Calculated properties

[r²SCAN] rhombohedral Al2IrMnPt4 in R-3m, rhombohedral (remark: doubtful: it includes the strain energy of another functional's geometry): formation energy = -0.61 eV/atom
[PBE] monoclinic GeSbSn2 in Cm, monoclinic: density of states within about 0.2 eV of the Fermi level = 0.448 states/eV per atom, mean Fermi velocity = 9.373 10⁵ m/s
[PBE] tetragonal FeGa2LaPt in I-4m2, tetragonal: density of states within about 0.2 eV of the Fermi level = 1.034 states/eV per atom, spin polarisation near the Fermi level = -30.71 %, largest spin moment on one atom = 2.476 μB
[HSE06@PBE] Cd4HgS5 in P3m1, +1.6% uniaxial strain along [0001]: calculated band gap = 1.42 eV
[PBE+D3] cubic BaBrI in F-43m, cubic: volume = 43.2 Å³/atom
[PBEsol] rhombohedral ordered Ga0.75Al0.25As in R3m, rhombohedral, -1% uniaxial deformation along [1-100]: mean transverse strain = 0.241 %
[LDA] rhombohedral Ga2GeTe4 in R3m, rhombohedral: formation energy = -0.18 eV/atom
[PBE0] trigonal CdMn3Se4 in P3m1, trigonal, +2.4% biaxial (0001) strain at constant perpendicular cell length: magnetic moment = 1.88 μB/atom
[PBE] hexagonal LiNbO2 in P63/mmc, hexagonal: static dielectric constant = 15.8
[PBE+U] AgV3O2F6 in P21/c: volume = 12.7 Å³/atom
[PBEsol] cubic Fe2SiV in Fm-3m, cubic, in the MnFe2Si lattice: bulk modulus = 296 GPa
[PBE] tetragonal Al2HfO6Pb in P4/mmm, tetragonal, at 6 GPa (remark: without LO-TO splitting): highest zone-center phonon = 855 cm-1
[LDA] 2H-CSi, +2% equibiaxial strain in (11-20) (remark: without LO-TO splitting): highest zone-center phonon = 807 cm-1 [experiment: unstrained CSi (3-layer polytype, F-43m): highest zone-centre phonon 795 cm⁻¹ (Raman)]
[PET-OMAD-S (machine-learned potential)] orthorhombic MoO9W2 in Cmmm, orthorhombic: bulk modulus = 173 GPa
[PBE] orthorhombic N3Sc2Y in Cmcm, orthorhombic, -2.25% [010] uniaxial strain, lateral dimensions fixed: hole mass (harmonic mean over directions) = 0.349 m_e, energy relative to the unstrained cell = 4.724 meV/atom, uniaxial stress, positive in tension = -4.607 GPa
[SevenNet-0 (machine-learned potential)] CuInAl in F-43m: shear modulus (Hill average) = 15.37 GPa, Young's modulus (Hill average) = 43.09 GPa, elastic constant C11 = 96.26 GPa, elastic constant C12 = 61.74 GPa, elastic constant C44 = 14.22 GPa, Poisson's ratio (Hill average) = 0.402
[AM05] CsTlSnF6 in P3m1 (remark: doubtful): electron effective mass = 1.92 m_e
[HSE06@PBE] tetragonal Cs3NbO8 in I-42m, tetragonal, in the Rb3NbO8 lattice: calculated band gap = 5.20 eV
[r²SCAN] cubic LiRuZn2 in Fm-3m, cubic: density of states within about 0.2 eV of the Fermi level = 0.441 states/eV per atom, mean Fermi velocity = 5.331 10⁵ m/s
[PW91] cubic ordered Al0.5Ga0.5As in F-43m, cubic (remark: doubtful: it includes the strain energy of another functional's geometry): formation energy = -0.43 eV/atom
[PET-OMat-S (machine-learned potential)] cubic Cd3MnO4 in Pm-3m, cubic (remark: not the ground state; without LO-TO splitting): highest zone-center phonon = 389 cm-1
[PET-OMat-S (machine-learned potential)] trigonal Ag2In3 in P-3m1, trigonal: elastic constant C44 = 6.19 GPa
[PBEsol] MgNiO2 in R-3m, -1.2% biaxial strain in the (0001) plane: largest spin moment on one atom = 1.512 μB, energy relative to the unstrained cell = 2.942 meV/atom, mean in-plane stress, positive in tension = -4.406 GPa
[PBEsol] cubic Cr2MnO4 in F-43m, cubic: volume = 10.4 Å³/atom [experiment: Cr2MnO4 (Fd-3m): volume 10.72 Å³/atom (diffraction)]